| Compound | Space group | Functional | Remark | Calculated band gap E$_{g}$ [eV] | measured |
|---|---|---|---|---|---|
| Sr$_{2}$ScO$_{3}$Cl | C2/m, monoclinic | HSE06 hybrid DFT | - | 5.38 | - |
| Cs$_{4}$Pb$_{2}$CoMnF$_{12}$ | C2, monoclinic | HSE06 hybrid DFT | - | 4.64 | - |
| SrZr(BO3)2 | R-3 | r2SCAN meta-GGA | - | 5.27 | - |
| Ba$_{3}$P$_{4}$ | Fdd2, orthorhombic | HSE06 hybrid DFT | - | 1.11 | - |
| V4Mo2O13 | P1 | r2SCAN+U | - | 0.41 | - |
| Nd$_{2}$NiHfAs$_{2}$F$_{4}$ | P3m1, trigonal | HSE06 hybrid DFT | 4f levels left out | 0.83 | - |
| K$_{2}$LiIrH$_{6}$ | Fm$\bar{3}$m, cubic | r2SCAN meta-GGA | - | 2.94 | - |
| Cs$_{3}$BiTe$_{3}$ | P2$_{1}$3, cubic | HSE06 hybrid DFT | - | 2.22 | - |
| CuPd$_{2}$F$_{6}$ | P2$_{1}$/c, monoclinic | r2SCAN meta-GGA | - | 1.27 | - |
| K3CrMn2P3 | Cmme | HSE06 hybrid DFT | - | 1.07 | - |
| CuMn$_{2}$WO$_{6}$ | P1, triclinic | r2SCAN+U+rVV10 | - | 0.73 | - |
| LiCa3OsO6 | R-3c | HSE06 hybrid DFT | - | 2.71 | - |
| MgAlSiN$_{3}$ | Cc, monoclinic | HSE06 hybrid DFT | - | 5.52 | - |
| MoMn$_{3}$As$_{3}$ | P$\bar{1}$, triclinic | r2SCAN+rVV10 | - | 0.00 | - |
| Ag$_{2}$Se (silver(I) selenide) | P4/nmm, tetragonal | DD-r2SCANH with spin-orbit coupling | - | 1.97 | Ag2Se (orthorhombic, P212121): band gap = 0.15 eV |
| Pb$_{2}$NiSi$_{2}$O$_{7}$Br | P4bm, tetragonal | HSE06 hybrid DFT | - | 1.74 | - |
| hafnium technetium carbide (HfTc4C5) | No. 194 | r2SCAN meta-GGA | - | 0.00 | - |
| LiYTeS | R3m, rhombohedral | r2SCAN+rVV10 | - | 1.33 | - |
| FeNi$_{3}$Ge$_{4}$ | Pm, monoclinic | DFT (PBEsol) | - | 0.00 | - |
| GaSbSe | P3m1, trigonal | r2SCAN+D4 | without spin-orbit coupling | 0.05 | - |
| AuAl5Si4 | Cmcm | r2SCAN meta-GGA | - | 0.00 | - |
| TiV2Al | I4/mmm | DFT (PBEsol) | - | 0.00 | - |
| ZnNi3O4 | Pm-3m | r2SCAN+U | - | 2.45 | - |
| CsIO$_{3}$ (cesium iodate) | P2$_{1}$/m, monoclinic | r2SCANh | - | 4.86 | CsIO3 (R3m): band gap = 4.2 eV (powder) |
| Nb$_{2}$CN | R$\bar{3}$m, rhombohedral | r2SCAN meta-GGA | - | 0.00 | - |
| Pd3Sc2S6 | Im-3m | QSGW | - | 3.01 | - |
| Ba$_{4}$Sm$_{4}$Zn$_{4}$Mn$_{2}$Fe$_{2}$O$_{21}$ | P$\bar{4}$m2, tetragonal | r2SCANh | 4f levels left out | 1.65 | - |
| Ba$_{2}$BiGaO$_{5}$ | P2$_{1}$, monoclinic | r2SCAN+U | - | 3.19 | - |
| bismuth iron molybdenum oxide (Bi2FeMoO7) | No. 9 | HSE06 hybrid DFT | - | 1.41 | - |
| HfNbFe$_{3}$Al | R3m, rhombohedral | DFT (PBEsol) | - | 0.00 | - |
| Mo$_{8}$O$_{21}$ | C2, monoclinic | r2SCAN+U | - | 0.80 | - |
| HfGeF$_{8}$ | C2/c, monoclinic | r2SCAN+rVV10 | - | 6.28 | - |